Simulation summary

[BEEF-vdW] orthorhombic La3PAs2 [Immm] (remark: doubtful: it includes the strain energy of another functional's geometry): E_form = -1.58 eV per atom
[GGA-PBEsol] rhombohedral TiSn3S8 [R-3m], neutral Sn_{i} defect, supercell size: 24 atoms, reference: pure elements (remark: doubtful): formation enthalpy = -0.79 eV
[HSE] tetragonal Ca2Ni3As4 [P4mm], Ge_{As} defect (5-fold site), substituted fraction x = 1/16: DOS within ~0.4 eV of E_F = 0.361 states/eV per atom
[MACE-MPA-0 (machine-learned potential)] orthorhombic Cd2Hg4Zn6Te3Se9 [Fmm2]: v_t (polycrystal) = 1.661 km/s, elastic-constant Debye temperature T_D = 181.6 K
[HSE] tetragonal CaAu4Al8Si [P4mm], Ag_{Au} defect (site 4 of 4), substituted fraction x = 1/8: substitution energy = 1.14 eV
[GGA-PBEsol] triclinic Cd2Zn2Hg2S5Te [P1]: cell volume per atom = 24.3 Å³ per atom
[GGA-PBEsol] Zr2ZnC, (001)-cut slab, thickness: approx. 9 Å, indexing: ordered cell, substitution: Cd for outermost Zn: mean NN distance = 2.366 Å, out-of-plane distance between the outermost atoms = 7.200 Å, separation between a replacement atom and the closest atom in the rest of the thin film = 2.905 Å
[vdW-DF3-opt1] trigonal Ti12Al2SnPb [P3m1] (remark: doubtful: it includes the strain energy of another functional's geometry): energy of mixing ΔE_mix (reference states: Ti6AlSn and Ti6AlPb, both in space group P-3m1) = 0.683 meV/atom
[HSE06+D3] PtSe2 [R-3m], sheet, 1 layer: VBM depth below vacuum = 6.06 eV
[GGA-PBEsol] Ag3O4, (010)-cut slab, thickness of about 9 Å, with substitution of the outermost O by S: DOS within ~0.2 eV of E_F = 0.420 states/eV per atom
[PET-OMat-S (machine-learned potential)] rhombohedral Sr2CuO2Br [R-3m]: cell volume per atom = 22.9 Å³ per atom [measured: volume = 22.21 Å³/atom (diffraction)]
[BLYP] tetragonal ordered In0.625Ga0.375Te [I4/mmm], neutral Ga_{Te} defect (next to 1 Ga and 5 In), supercell size: 32 atoms, reference: pure elements (remark: doubtful: it includes the strain energy of another functional's geometry): formation enthalpy = 0.48 eV